First-principles data

Calculations on orthorhombic KMgPO$_4$·6H$_2$O (Pmn2$_1$) with r2SCAN+rVV10 yield a V/N of 9.2 Å³/atom. In experiments on it, the volume is 9.47 Å³/atom (diffraction).
Calculations on rhombohedral Al$_3$NiZr$_2$ (11$\bar{2}$3) (R$\bar{3}$m) with r²SCAN yield an E$_{vac}$ − E$_F$ of 4.02 eV.
Calculations on hexagonal Mo$_3$CsSe$_3$ (P6$_3$/m) with r²SCAN yield a V/N of 26.4 Å³/atom.
With r²SCAN, we obtain for MnCoGa (I4mm) a calculated density of 7.94 g cm⁻³, an energy above the convex hull of competing phases of -6 meV per atom, an E$_{coh}$ per atom of 3.85 eV atom⁻¹ and a DOS at E$_F$ of 0.17 per eV per atom.
With derived from r2SCAN and from AFQMC on cohesion (with the RPA's size correction), we obtain for monoclinic Al$_2$ZnSe$_2$S$_2$ (C2) an E$_{coh}$/V (AFQMC) of 0.1756 eV/Å³.
Calculations on lacroixite (AlFNaO4P) with r2SCAN+rVV10 yield a V/N of 10.1 Å³/atom. When AlFNaO4P (C2/c) is measured, the volume is 10.22 Å³/atom (diffraction).
With r2SCAN+rVV10, we obtain for cubic cadmium selenide (110) (F$\bar{4}$3m) an IP of 5.97 eV. As measured, CdSe (phase not stated) has an ionisation energy of 6.62 eV (single crystal, (110) face, 1x1 surface).
Calculations on monoclinic CdAg$_2$SiTeSe$_3$ (Cm) with DD-r2SCANH with spin-orbit coupling yield an E$_g$^dir − E$_g$ (DD-r2SCANH) of 0.00 eV.